PBEsol predicts that ordered Cd0.25Zn0.75O (#166) has a volume of 10 Å³ per atom.
MACE-MPA-0 (machine-learned potential) predicts that ordered LaNiAs0.5P0.5 (#187) has a shear modulus (Hill average) of 44.43 GPa, a Young's modulus (Hill average) of 115.5 GPa, an elastic constant C11 of 163.5 GPa, an elastic constant C12 of 74.35 GPa, an elastic constant C13 of 58.72 GPa and an elastic constant C33 of 154.3 GPa.
SevenNet-0+D3(BJ) (machine-learned potential) gives cubic perovskite CsCdCl3 (+4.5% biaxial strain parallel to (001)) a lowest optical phonon at the zone centre (negative if imaginary) of -36.09 cm⁻¹.
PET-OMat-S (machine-learned potential) predicts that TlCu3Se2 (#12) has a volume of 20 Å³ per atom.
HISS predicts that NiAs-type PtSn (P63/mmc) has a density of states within about 0.2 eV of the Fermi level of 0.282 states/eV per atom and a mean Fermi velocity of 13.39 10⁵ m/s.
r2SCAN+D3(BJ) gives WMo2S5Te (#156) (+1% biaxial strain parallel to (0001)) (remark: without LO-TO splitting) a top optical phonon of 458 cm⁻¹.
r2SCAN gives La2ZrScGe2 (Immm) (at 2 GPa) a lowest optical phonon at the zone centre (negative if imaginary) of 71.81 cm⁻¹.
LDA predicts that ReOs7 (#187) has a density of states within about 0.4 eV of the Fermi level of 0.548 states/eV per atom and an energy of mixing from Re and Os in the P63/mmc structure of -42.77 meV/atom.
vdW-DF3-opt2 gives AsSBr (#2) an energy of formation of -0.5 eV per atom.
r2SCAN+D3(BJ)-ATM predicts that BaSrPBr (#160) has a static permittivity of 12.
evGW0@r2SCAN predicts that Al4GeAs2Se (#121) has a computed band gap of 2.0 eV.
HSE06 predicts that MgIrGa (I4mm) (+2% biaxial strain in the (001) plane) has a volume of 15 Å³ per atom.
Measurements on Cu2HgI4 (I-42m) find a band gap of 1.96 eV (film, optical measurement). RS-DDH gives tetragonal Cu2HgI4 a computed band gap of 2.1 eV.
HSE06 predicts that HgZn5S3Se3 (#156) has a computed smallest direct gap of 1.833 eV.
AM05 predicts that CdMoN2 (#186) (at the lattice parameters of ZnMoN2) has a density of states within about 0.2 eV of the Fermi level of 0.066 states/eV per atom.
vdW-DF2 gives Zr3NiPdCuAl3 (#174) a density of states within about 0.2 eV of the Fermi level of 0.685 states/eV per atom.
r2SCAN+rVV10+SOC gives HfZr5Al3N3 (Cm) a volume of 16 Å³ per atom.
PET-MAD-S 1.6+D3(BJ) (machine-learned potential) gives ScVO4 (P2/c) (-0.8% uniaxial strain along [010]) an energy relative to the unstrained cell of 0.282 meV/atom and a uniaxial stress, positive in tension of -1.149 GPa.
HSE06 gives ordered Cd0.125Hg0.5Zn0.375Te (#160) a volume of 33 Å³ per atom.
AM05 gives Cd2Sn3O8 (#12) a computed band gap of 1.2 eV.
PBEsol+SOC gives Sr2MnO2Cl2 (#139) (+0.8% strain applied along the [001] axis) a density of states within about 0.2 eV of the Fermi level of 0.303 states/eV per atom, a largest spin moment on one atom of 4.075 μB and a largest orbital moment on one atom, in size of 0.008 μB.
PBEsol predicts that Cu2Se (P43212) (remark: without LO-TO splitting) has a top optical phonon of 251 cm⁻¹.
r2SCAN gives ScTi2N2 (#71) a density of states within about 0.2 eV of the Fermi level of 0.505 states/eV per atom, a Drude plasma energy (mean over directions) of 3.976 eV and a resistivity times mean free path, ρλ (mean over directions) of 12.39 10⁻¹⁶ Ω m².
Experiment gives CdS (P63mc) a static permittivity of 9.53 (300 K, for longitudinal acoustic mode). r2SCAN predicts that CdS (R3m) has a static permittivity of 9.
LDA predicts that Ag2HgSnSe2S2 (C2) (remark: doubtful: it includes the strain energy of another functional's geometry) has an energy of formation of -0.2 eV per atom.
PBEsol gives Si4S7O (P1) a volume of 21 Å³ per atom.
r2SCAN predicts that BaLa2ZnSe5 (I4/mcm) (on the lattice of BaLa2ZnS5) has a lowest optical phonon at the zone centre (negative if imaginary) of 60.54 cm⁻¹.
HISS predicts that Au2Cu2TiS4 (#121) (at the lattice parameters of Ag2Cu2TiS4) has a computed band gap of 2.2 eV.
r2SCAN gives Sc2YGaN4 (R3m) a static permittivity of 50.
r2SCAN gives CaZrH6 (#225) an energy of formation of -0.1 eV per atom.
r2SCAN+D4 predicts that hexagonal InGaO3 (+0.75% shear, axes [0001] and [11-20]) has a static permittivity of 12.
HSE06+D3 predicts that ordered HfS1.5Se0.5 (#6) (-2.25% biaxial strain parallel to (100)) has a computed smallest direct gap of 1.360 eV, an energy relative to the unstrained cell of 13.04 meV/atom and a mean in-plane stress, positive in tension of -3.996 GPa.